r2SCAN predicts that Ca2Pd2Si in Fdd2 has a volume of 21.0 Å³/atom. r2SCAN+rVV10 gives trigonal Rb₃KLi₂Bi₂ in P3m1, trigonal a volume of 38.2 Å³/atom. r2SCAN predicts that cubic ScZrFe₂ in Fm3̄m, cubic has a volume of 16.4 Å³/atom. r2SCAN gives rhombohedral YCo₂RuGa₄ in R3̄m, rhombohedral a volume of 15.5 Å³/atom. r2SCAN+rVV10 predicts that monoclinic Cs₂ThBr₄Cl₂ in C2/m, monoclinic has a volume of 36.1 Å³/atom. r2SCAN predicts that tetragonal Nb₂Co₅GaB₂ in P4/mbm, tetragonal has a volume of 11.0 Å³/atom. r2SCAN+rVV10 gives tetragonal Ba₂Pd₄BiSb₃ in P4̄m2, tetragonal a volume of 24.6 Å³/atom. r2SCAN predicts that CaAu2Zn2 in I4/mmm has a volume of 19.9 Å³/atom. r2SCAN predicts that NaPbPdF6 in P42nm has a volume of 15.9 Å³/atom. r2SCAN+rVV10 predicts that tetragonal Tl₂CdSnS₄ in I4̄2m, tetragonal has a volume of 25.3 Å³/atom. r2SCAN predicts that cubic ErMnNi₄ in F4̄3m, cubic has a volume of 13.3 Å³/atom. r2SCAN predicts that monoclinic LiTl₃Sb₂S₆ in C2/m, monoclinic has a volume of 23.9 Å³/atom. r2SCAN predicts that tetragonal Fe₅Ni₄ in I4/mmm, tetragonal has a volume of 11.3 Å³/atom. r2SCAN predicts that rhombohedral Y₂Mg₂In in R3̄m, rhombohedral has a volume of 26.9 Å³/atom. r2SCAN gives Zr6AsSe2 in Pnnm a volume of 20.3 Å³/atom. r2SCAN predicts that orthorhombic Hf₄NiN₂ in Cmcm, orthorhombic has a volume of 14.4 Å³/atom. r2SCAN gives orthorhombic Sc₃ZnAl in Cmcm, orthorhombic a volume of 20.3 Å³/atom. r2SCAN+rVV10 gives C4H5N3BrCl in P-1 a volume of 11.6 Å³/atom. Measurements on C4H5N3BrCl (P-1) find a volume of 11.97 Å³/atom (158 K, diffraction). r2SCAN gives trigonal HfZr₃In₂C₂ in P3m1, trigonal a volume of 18.2 Å³/atom. r2SCAN predicts that tetragonal Hf₂Pd₉Au in P4/mmm, tetragonal has a volume of 15.8 Å³/atom. r2SCAN predicts that tetragonal Ra₂CuScO₄ in P4/mmm, tetragonal has a volume of 17.6 Å³/atom. r2SCAN predicts that orthorhombic PdPtAg₁₄ in Amm2, orthorhombic has a volume of 16.9 Å³/atom. r2SCAN gives BaCaAu2In2 in P-3m1 a volume of 27.5 Å³/atom. r2SCAN predicts that cubic LiTl₂AsF₆ in Fm3̄m, cubic has a volume of 14.7 Å³/atom. r2SCAN+rVV10 gives monoclinic Ba₂SiAs₂ in P2₁/c, monoclinic a volume of 30.6 Å³/atom. r2SCAN predicts that HfTa2Ru3 in P4/mmm has a volume of 16.1 Å³/atom. r2SCAN gives orthorhombic Sc₂Au₈Zn in Immm, orthorhombic a volume of 18.0 Å³/atom. r2SCAN predicts that tetragonal FePt₅Cu₄ in P4/mmm, tetragonal has a volume of 13.6 Å³/atom. r2SCAN+U predicts that orthorhombic ZnAlMoO₄ in Cmcm, orthorhombic has a volume of 11.3 Å³/atom. r2SCAN predicts that hexagonal YCuAu in P6̄m2, hexagonal has a volume of 20.0 Å³/atom. r2SCAN predicts that tetragonal CrMn₅Fe₂ in I4/mmm, tetragonal has a volume of 13.2 Å³/atom. r2SCAN+rVV10 gives triclinic PtS₆Cl₂ in P1̄, triclinic a volume of 22.8 Å³/atom.